crystal & symmetry & case & theory & remark & result & experimental value \\
\hline
Co & #194 & isolated 1.19 nm thick (0001) slab, 6 monolayers & RPBE on rescaled PBEsol geometries & a lower magnetic state may have been missed & max. site magnetic moment 1.77 Bohr magnetons; lowest site magnetic moment (largest moment taken as positive) 1.68 Bohr magnetons; sum of local magnetic moments per 6-atom cell 10.30 Bohr magnetons & - \\
ZnF + NH2⁺ product channel in the gas-phase dissociation of ZnF(NH2)⁺ & - & - & ωB97M-V//ωB97X-D3(BJ) & not checked against measurements & reaction energy for dissociation at 0 K 5.02 eV & - \\
F⁻ production by DEA to gas-phase HfF(NH3) with Hf(NH3) as the neutral fragment & - & - & PBE0-D3(BJ)//ωB97X-D3(BJ) & not checked against measurements & thermodynamic energy threshold E_thr at 0 K 3.81 eV & - \\
(100) surface of TiN, initially bare, with 1.4 chlorine atoms added per square nanometer & - & recoil ejection of Cl from the surface, topmost Cl, bonded to 1 surface Ti atom, initial velocity along the outward normal, 0.71 nm² supercell, T = 0 K & r²SCAN molecular dynamics & not checked against measurements; the fragment may still share charge with the slab where its flight was stopped & estimated residual outward kinetic energy of Cl after escape, for a recoil energy of 4.477 eV 0.14 eV & - \\
HCl adsorbed at the hydroxylated (001) surface of anatase TiO2, with a terminal OH density of 4.7 nm⁻² & - & 0.78 intact molecules per nm² & HSE06-D3//r²SCAN+rVV10 & not checked against measurements; the real surface's reconstruction is left out & adsorption energy (negative if bound) -0.54 eV & - \\
atomic C adlayer on the Si/Ti-terminated C54-TiSi2(131) surface (a < b < c) & - & 1.11 nm² of surface per periodic cell & rev-vdW-DF2 & not checked against measurements; the surface itself rearranges; lies above a mixture of thinner and denser layers in rev-vdW-DF2; may be far too high, as forms that rebuild the surface were set aside & E_f per adsorbate at 9.0 nm⁻² (average, referenced to CH4(g) and H2(g)) 1.96 eV & - \\
single Ru atom on defective monolayer h-BN (divacancy, free-standing) & - & - & rev-vdW-DF2 on r²SCAN+rVV10 geometries & the same calculation in r2SCAN+rVV10 missed its lab check & E_ads at the most favorable site, referenced to the isolated atom, positive for binding 8.69 eV; lowest-energy-site energy with respect to an adatom on the pristine monolayer -7.54 eV & - \\
a-HfO2 with a surface OH coverage of 6.7 per nm² & - & tricarbonyl(trimethylenemethane)ruthenium adsorbed on a full inhibitor layer of acetic acid (bound by AcOH + OH* → C2H3O2* + H2O; 6.7 per nm²), cell footprint 1.19 nm² & transition-state theory on HSE06-D3(BJ)//r²SCAN+rVV10 & not checked against measurements; one patch of a glass that a learned potential made; with estimated vibrations & Ea(molecular desorption, 250 °C) in the Arrhenius rate law 0.53 eV; decadic logarithm of the molecular desorption rate constant in s⁻¹ at 150 °C 11.2; decadic logarithm of the molecular desorption rate constant in s⁻¹ at 250 °C 12.4 & - \\
aqueous conversion of [Sn(C2H4NO2)(H2O)2]⁺ (distorted seesaw, singlet, ligand bound by 1 amine N and 1 carboxyl O) to [Sn(C2H5NO2)(OH)(H2O)]⁺ (trigonal pyramidal, singlet, ligand bound by 1 carboxyl O, protonated at amine N) & - & balanced by liquid water; ligand, in any protonation state: glycinate & LC-ωPBE-D3(BJ)/SMD//B3LYP-D4 with no outer waters & not checked against measurements & standard-state Gibbs free energy change (25 °C) 1.1 kJ/mol & - \\
wz-AlN:Mg,Ta with 25% Mg and 12.5% Ta as percentages of all cation sites & - & (0001)-oriented film at +1% biaxial strain, single Al30Mg12Ta6N48 special quasirandom structure & DFT-LDA & the same calculation in r2SCAN+rVV10 missed its lab check & kt^2 26.4 % & - \\
p(2×1)-O/Mo(110) (0.5 ML, threefold hollow) & - & F atom (in F5W; bonded to W; one of 3 alike) of the adsorbed product of the step WF6 → WF5* + F*, surface coverage 0.89 nm⁻² & RPBE ΔSCF on r²SCAN+rVV10 geometries & not checked against measurements; the product may have lower forms & F 1s XPS chemical shift referenced to F bonded to W in the free WF6 molecule after addition of the adsorbate-free surface's work function -4.08 eV & - \\
cleavage of the Si–Br bond in Si(SiH3)3–Br (a cluster model of halogen-etched silicon) by NH3 in aqueous solution & - & 1 M etchant, 3 more waters treated explicitly, associative channel & ωB97M-V/C-PCM//B3LYP-D4 & this method missed its lab check; no saddle was found, so a constrained structure stands in for it & ΔG_TS2 relative to the free reactants (Si-Br breaking, T = 25 °C) 18.2 kJ/mol & - \\
splitting of chemisorbed SiBrN(CH3)2 into adsorbed SiN(CH3)2 and a bromine adatom on Si-terminated WSi2(112) with the tetragonal structure & - & - & rev-vdW-DF2 & not checked against measurements & ΔE of reaction with adsorbates at infinite separation -0.16 eV & - \\
CHCF on Ir(111) & - & - & r²SCAN+rVV10//rev-vdW-DF2 & the same calculation in rev-vdW-DF2 missed its lab check on binding energies & Gibbs free energy change on adsorption (harmonic) at 200 °C and 10 Pa -2.80 eV; Gibbs free energy change on adsorption (harmonic) at 300 °C and 10 Pa -2.54 eV; Gibbs free energy change on adsorption (harmonic) at 400 °C and 10 Pa -2.27 eV & - \\
the reaction CO2* → CO* + O* on Ru(0001) & - & - & r²SCAN+rVV10//rev-vdW-DF2 & not checked against measurements & ΔE of reaction with adsorbates at infinite separation -1.45 eV & - \\
the first transition state in the aqueous cleavage of the Si-O bond of Si(CH2Cl)(OH)2-OSiH3 (a cluster model of a low-k film or a silane's monolayer) by HF with H3O⁺ & - & 3 further explicit waters, etchant at 1 mol/L, its parts already together, associative path; at this point: Si-F forms and 3 H transfers & B3LYP-D4/C-PCM & - & silicon–oxygen separation along the bond to the leaving group 1.630 angstrom; imaginary frequency magnitude 165 1/cm; forming Si–F bond distance 2.202 angstrom; ∠(incoming group···central atom–leaving group) 84 deg & - \\
gas-phase dissociation Nb(NtBu)(OH)3 → Nb(NtBu)(OH)2 + OH & - & - & ωB97M-V//ωB97X-D3(BJ) & not checked against measurements & bond cleavage energy at 0 K 5.00 eV & - \\
H3PO4-assisted hydrolysis of the Si–N bond in the silicon nitride cluster model Si(NH2)3-NHSiH3 in aqueous solution & - & 1 M etchant, 3 more waters treated explicitly, associative channel & LC-ωPBE-D3(BJ)/SMD//B3LYP-D4 & this method missed its lab check & TS5 Gibbs free energy w.r.t. reactants at infinite separation (H transfer, 25 °C) -40.6 kJ/mol; relative free energy ΔG of the adduct IM5 at 25 °C (separated reactants taken as zero) -51.0 kJ/mol; ΔG(TS6, Si–N cleavage) vs. separated reactants at 25 °C -18.6 kJ/mol; ΔG of the product complex vs. separated reactants (25 °C) -126.8 kJ/mol & - \\
MgO & #225 & tensile loading in the [110] direction, uniaxial stress state & DFT (PBEsol) & past the first instability in r2SCAN & true stress at 17.5% tensile strain 29.8 GPa; true stress at 20% tensile strain 31.1 GPa; true stress at 22.5% tensile strain 32.0 GPa; true stress at 25% tensile strain 32.5 GPa; true stress at 27.5% tensile strain 32.6 GPa; true stress at 30% tensile strain 32.4 GPa & - \\
initially bare rutile SnO2(110), after adsorbing 3.1 HCl per nm² & - & 1.29 nm² cell & r²SCAN+rVV10 & sensitive to the slab's thickness & ⟨q_Bader⟩, added H, CN_O = 1 0.63 e; mean H-O bond length for added H bonded to 1 O 0.979 angstrom & - \\
gaseous POCl & - & name: chlorooxophosphorus & ωB97X-D3(BJ) & - & R_P–O 1.458 angstrom; R_P–Cl 2.056 angstrom; ∠Cl–P–O 110 deg & - \\
gas-phase ion-pair formation e⁻ + SnMe(OH) → Sn(OH)⁺ + CH3⁻ + e⁻ & - & - & CCSD(T)//ωB97X-D3(BJ) & not checked against measurements & thermodynamic energy threshold E_thr at 0 K 9.13 eV & - \\
the reaction SiH2Cl2* → SiH2Cl* + Cl* on Co/Si-terminated CoSi(100) precovered with 8.5 Cl per nm² & - & 1.17 nm² cell & r²SCAN+rVV10//rev-vdW-DF2 & the same calculation in rev-vdW-DF2 missed its lab check on clean surfaces' barriers; the surface itself rearranges; the layer rearranges into a higher form than its reference, and a lower one may exist; the slab's lower magnetic state isn't used & reverse activation barrier from the separately adsorbed products 0.93 eV & - \\
amorphous multicomponent oxide with In, Ga and Zn cations in a mole ratio of 3:1:1 & - & Zn atom (neighbours O at 1.91, 1.99 and 2.00 Å; H at 1.62 Å; nearest metal In at 3.01 Å; 1.62 Å from the defect) at an O vacancy holding one H (charge -1; as H on metal; the missing O was bonded to 2 In and 1 Zn; nearest metals Ga at 1.1 Å, Zn at 1.8 Å, Zn at 2.0 Å, In at 3.3 Å and Zn at 3.4 Å) & LAK on r²SCAN geometries & such values missed their lab check; a learned potential made the glass; it may ionize in a larger cell; metals trap two of the electrons, and in HSE06 such forms are almost never as stable as charge +1 & C_Q(⁶⁷Zn) 15.8 MHz; quadrupole asymmetry parameter η 0.49 & - \\
Ge(001)–Al2O3 interface & - & model's only Ge atom bonded to three Ge and one O in the Ge in a stack & PBEsol on HSE06 geometries & atoms' shifts narrowly missed their lab check; one small model of the interface & initial-state Ge 2p binding-energy shift (relative to the mean line inside the Ge) -0.15 eV & - \\
reaction MoO2Br2(g) + 5/3 Si3H8(g) → MoSi2(s) + SiBr2(g) + 2 SiO(g) + 20/3 H2(g) & - & - & CCSD(T) with measured sublimation enthalpies and rev-vdW-DF2's formation energy of the solid & - & ΔrH(298 K) -0.42 eV & - \\
amorphous Ga-Zn oxide (Ga:Zn = 1:1) & - & Ga atom (neighbours O at 1.83, 1.84, 1.85 and 1.87 Å; nearest metal Ga at 3.06 Å; 4.98 Å from the defect) at an O vacancy holding one H (charge 0; as H on metal; the missing O was bonded to 2 Ga and 1 Zn; nearest metals Zn at 1.8 Å, Ga at 1.9 Å, Ga at 2.1 Å, Zn at 3.4 Å and Ga at 3.5 Å) & LAK on r²SCAN geometries & a learned potential made the glass; this form is never the stable one in HSE06 & s-like net spin within the atom's PAW radius 0.003 electrons; p component of the local spin magnetization in the PAW sphere 0.003 electrons; atomic d spin population ρd within the PAW radius 0.001 electrons & - \\
dissociation of adsorbed C2H2 into adsorbed CHC and H on Ni/Si-terminated NiSi(111) at a preadsorbed Si coverage of 13.0 nm⁻² & - & 1.16 nm² of surface per periodic cell & harmonic transition-state theory on RPBE//rev-vdW-DF2 & - & log10 of the forward rate coefficient in s⁻¹ at 200 °C -3.1; log10 of the forward rate coefficient in s⁻¹ at 300 °C -0.2; log10 of the forward rate coefficient in s⁻¹ at 400 °C 1.9; log10 of the reverse rate constant in s⁻¹ at 300 °C, per site at unit coverages 3.5; log10 of the reactive sticking coefficient at 300 °C -3.3 & - \\
aqueous conversion of [Ga(HO2)(OH)(H2O)4]⁺ (octahedral, singlet, ligand bound by 1 O, protonated at O) to [Ga(HO2)(OH)(H2O)3]⁺ (trigonal bipyramidal, singlet, ligand bound by 1 O, protonated at O) & - & balanced by liquid water; ligand, in any protonation state: peroxide & LC-ωPBE-D3(BJ)/SMD//B3LYP-D4 with no outer waters & not checked against measurements & standard-state Gibbs free energy change (25 °C) 5.6 kJ/mol & - \\
amorphous SiO2 with 4.1 OH per nm² & - & MoO2Cl2 adsorbed on a full inhibitor layer of (diethylamino)trimethylsilane (bound by SiMe3(NEt2) + H* → SiC3H9* + C4H11N; 2.8 per nm²), less one molecule per cell,, 1.45 nm² cell & r²SCAN+rVV10 & not checked against measurements; one patch of a glass that a learned potential made; the slab has a lower form & ΔE_ads for the molecularly adsorbed state (negative = stable) -0.56 eV & - \\
IrSi & #62 & (201) facet, outer planes as cut: IrSi/Ir/Si/Si at depths of 0.0/0.2/0.6/0.9 Å, axes: 5.6 × 3.3 × 6.3 Å & r²SCAN+rVV10//rev-vdW-DF2 & not checked against measurements & E_vac − EF 4.75 eV & IrSi (Pnma): work function = 5.08 eV (photoemission in UHV) \\
C dangling-bond center (C occupying an outermost-layer Si site, three back bonds to C) near the interface in model 4 of SiO2 on the (0001) and (000-1) faces of 4H-SiC & - & 0.9 Å into the 4H-SiC from interface 1, the Si face, (0001), of 4H-SiC against SiO2, total charge +1, reaction: C-H + H in a bond of the channel → bare C + H2 & r2SCAN meta-GGA & one path at one site in one model; the bonds that change differ from those named; the reactants have a lower arrangement; the same calculation in HSE06 missed its lab check & forward reaction barrier 1.87 eV; reaction energy 0.87 eV & - \\